Cs$_{2}$TlBr$_{3}$ (Immm) | DFT-PBEsol | volume 42 Å³ per atom
CsTiI$_{3}$ (P6$_{3}$/mmc), +1% biaxial strain in the (10-10) plane | DFT-PBEsol | volume 37 Å³ per atom
Hf$_{3}$Zr$_{6}$Ti$_{3}$Fe$_{2}$Se$_{4}$ (P31m), at 6 GPa | hybrid DFT (HSE06) | volume 17 Å³ per atom
Ca$_{3}$Ag$_{3}$AsP$_{2}$ (P$\bar{6}$) | MS2 | volume 20 Å³ per atom
cubic Laves phase ZrCr$_{2}$, -1.5% biaxial strain in the (111) plane | DFT (r2SCAN) | volume 15 Å³ per atom; vs lab value: unstrained ZrCr2 (Fd-3m): volume 15.65 Å³/atom (diffraction)
RhNi4 (I4/mmm), +1% biaxial strain in the (001) plane | SevenNet-l3i5 (machine-learned potential) | volume 12 Å³ per atom
NbMoSi2C4 (P3m1), P3m1 order with 10% unlike pairs | DFT-PBEsol | volume 12 Å³ per atom
MoSn$_{2}$ (Fddd) | hybrid DFT (HSE06) | volume 21 Å³ per atom
NaLuCo$_{4}$O$_{8}$ (F$\bar{4}$3m) | DFT (r2SCAN) | volume 10 Å³ per atom
β-oxygen (R$\bar{3}$m) | MACE-MPA-0+D3(BJ) (machine-learned potential) | volume 19 Å³ per atom
Li$_{4}$OBr$_{2}$ (I4/mmm), +2% biaxial strain in the (110) plane | AM05 | volume 16 Å³ per atom
Ti$_{5}$In$_{3}$ (P6$_{3}$/mcm) | SevenNet-0 (machine-learned potential) | volume 19 Å³ per atom